DFT results

- tetragonal WSi2 (space group I4/mmm), -2.4% biaxial strain in the (001) plane, other dimensions held: PBE DOS within ~0.2 eV of E_F 0.093 states/eV per atom, E_strain 28.30 meV atom⁻¹, avg. in-plane stress (+ = tension) -14.52 GPa
- monoclinic Ti4NbN5 (space group C2/m), +2.25% (100) biaxial strain, out-of-plane dimension fixed: optB88-vdW DOS within ~0.2 eV of E_F 0.471 states/eV per atom
- tetragonal HgNiAs (space group P4/nmm), at 1.5 GPa: PBE+SOC (remark: doubtful) DOS within ~0.2 eV of E_F 0.590 states/eV per atom
- tetragonal TiFeCoPt (space group P4mm), +3% strain applied along the [110] axis: PBE DOS within ~0.2 eV of E_F 0.905 states/eV per atom, mean Fermi velocity ⟨v_F⟩ 2.156 10⁵ m/s, spin polarization ratio near the Fermi energy -68.54 %, max. atomic spin moment m_s 2.295 μB, E_strain 7.507 meV atom⁻¹, uniaxial stress (tension positive) 6.187 GPa
- hexagonal CoSc2SnO6 (space group P-6m2): PBEsol DOS within ~0.2 eV of E_F 0.238 states/eV per atom, spin polarization ratio near the Fermi energy -50.79 %, max. atomic spin moment m_s 2.644 μB
- trigonal Zr2TiN3 (space group P-3m1): r²SCAN DOS within ~0.2 eV of E_F 0.342 states/eV per atom
- C54-titanium disilicide: revPBE DOS within ~0.2 eV of E_F 0.361 states/eV per atom
- orthorhombic rhenium tetraboride (space group Immm), (010) in-plane biaxial strain of +2.25%: LDA DOS within ~0.2 eV of E_F 0.223 states/eV per atom
- tetragonal ZnSnS2 (space group P4mm): PBE (remark: doubtful) DOS within ~0.2 eV of E_F 0.162 states/eV per atom
- trigonal VSi3C4 (space group P3m1), using the ZrSi3C4 cell parameters: PBE (remark: doubtful) DOS within ~0.2 eV of E_F 0.203 states/eV per atom, spin polarization ratio near the Fermi energy 39.66 %
- cubic iron monoaluminide (space group Pm-3m), -1% strain applied along the [001] axis: RPBE DOS within ~0.2 eV of E_F 1.150 states/eV per atom, mean Fermi velocity ⟨v_F⟩ 2.933 10⁵ m/s, spin polarization ratio near the Fermi energy -78.09 %, max. atomic spin moment m_s 0.769 μB, E_strain 0.539 meV atom⁻¹, uniaxial stress (tension positive) -1.391 GPa; vs measured: unstrained FeAl (Pm-3m): ordered moment = 0 μB (for Fe)
- CuSnO2 (space group P4mm), +1% biaxial strain in the (001) plane: optB88-vdW DOS within ~0.2 eV of E_F 0.383 states/eV per atom, mean Fermi velocity ⟨v_F⟩ 3.526 10⁵ m/s
- fcc vanadium dihydride: WC DOS within ~0.2 eV of E_F 0.457 states/eV per atom, mean Fermi velocity ⟨v_F⟩ 3.528 10⁵ m/s, polycrystalline shear modulus in the Voigt-Reuss-Hill approximation 100.6 GPa, E_VRH 257.4 GPa, elastic stiffness c11 317.6 GPa, elastic stiffness c12 133.1 GPa
- orthorhombic La2Ni2GaAs (space group Imm2): WC DOS within ~0.2 eV of E_F 0.635 states/eV per atom
- cubic VFe (space group Pm-3m), using the VRu cell parameters: LDA DOS within ~0.2 eV of E_F 1.348 states/eV per atom, mean Fermi velocity ⟨v_F⟩ 2.745 10⁵ m/s, spin polarization ratio near the Fermi energy 58.50 %, polycrystalline shear modulus in the Voigt-Reuss-Hill approximation 45.67 GPa, E_VRH 120.8 GPa, elastic stiffness c11 172.4 GPa; vs measured: unstrained VFe (Pm-3m): shear modulus = 65.6 GPa (ultrasonic pulse-echo)
- rhombohedral RuCo3Si4 (space group R3), (0001) in-plane biaxial strain of -1%: PBE DOS within ~0.2 eV of E_F 0.539 states/eV per atom, spin polarization ratio near the Fermi energy -44.89 %, max. atomic spin moment m_s 0.290 μB, E_strain 2.750 meV atom⁻¹, avg. in-plane stress (+ = tension) -3.863 GPa
- tetragonal LiMgSb (space group P4/nmm): PBEsol DOS within ~0.2 eV of E_F 0.180 states/eV per atom, polycrystalline shear modulus in the Voigt-Reuss-Hill approximation 26.47 GPa, E_VRH 65.78 GPa, elastic stiffness c11 79.86 GPa, elastic stiffness c12 31.50 GPa, elastic stiffness c13 22.70 GPa
- C15 CaPd2 (space group Fd-3m), at 1.5 GPa: AM05 DOS within ~0.2 eV of E_F 0.578 states/eV per atom
- CdZnSn (space group P-6m2), at 8 GPa: LDA DOS within ~0.2 eV of E_F 0.379 states/eV per atom
- 1T-chromium diselenide, (0001) in-plane biaxial strain of +1.5%: rev-vdW-DF2 DOS within ~0.2 eV of E_F 0.586 states/eV per atom, mean Fermi velocity ⟨v_F⟩ 3.763 10⁵ m/s, spin polarization ratio near the Fermi energy 68.23 %, max. atomic spin moment m_s 2.513 μB, E_strain 3.188 meV atom⁻¹, avg. in-plane stress (+ = tension) 1.795 GPa
- BiSe (space group Fm-3m): r2SCAN+D4 DOS within ~0.2 eV of E_F 0.732 states/eV per atom
- orthorhombic TiNbGe2 (space group Cmmm), shear strain of +1.2% between the [010] and [001] directions: LAK DOS within ~0.2 eV of E_F 0.422 states/eV per atom
- trigonal Ga3PAsSb (space group P3m1), (0001) in-plane biaxial strain of +1.5%: PBEsol DOS within ~0.2 eV of E_F 0.035 states/eV per atom, E_strain 4.397 meV atom⁻¹, avg. in-plane stress (+ = tension) 2.054 GPa
- D03 Fe3Ga (space group Fm-3m): RPBE DOS within ~0.2 eV of E_F 1.071 states/eV per atom, mean Fermi velocity ⟨v_F⟩ 2.568 10⁵ m/s, spin polarization ratio near the Fermi energy -54.13 %, max. atomic spin moment m_s 2.457 μB; vs measured: ordered moment = 2.5 μB (for Fe)
- rhombohedral Cu2Co3Ni3 (space group R-3m): PBEsol DOS within ~0.2 eV of E_F 1.381 states/eV per atom, spin polarization ratio near the Fermi energy -76.52 %, max. atomic spin moment m_s 1.833 μB
- trigonal LiAu2 (space group P-3m1), (0001) in-plane biaxial strain of +2.4%: LDA DOS within ~0.2 eV of E_F 0.254 states/eV per atom, mean Fermi velocity ⟨v_F⟩ 11.64 10⁵ m/s
- HfNiGe2Si2 (space group C2): LDA DOS within ~0.2 eV of E_F 0.495 states/eV per atom
- orthorhombic Nb2AsP (space group Imm2), -2.25% (001) biaxial strain, out-of-plane dimension fixed: PBEsol DOS within ~0.2 eV of E_F 0.171 states/eV per atom, E_strain 26.02 meV atom⁻¹, avg. in-plane stress (+ = tension) -11.69 GPa
- rhombohedral BVSi2 (space group R3m), at 8 GPa: rev-vdW-DF2 DOS within ~0.2 eV of E_F 0.438 states/eV per atom, mean Fermi velocity ⟨v_F⟩ 4.713 10⁵ m/s
- hexagonal Zr2TaNbN4 (space group P-6m2), (11-20) in-plane biaxial strain of +1.5%: PBE DOS within ~0.2 eV of E_F 0.383 states/eV per atom, E_strain 8.758 meV atom⁻¹, avg. in-plane stress (+ = tension) 8.353 GPa
- cubic Hf3TiN4 (space group Pm-3m): optB88-vdW DOS within ~0.2 eV of E_F 0.375 states/eV per atom
- SrTi2HfO6 (space group P4/mmm): PBEsol DOS within ~0.2 eV of E_F 0.452 states/eV per atom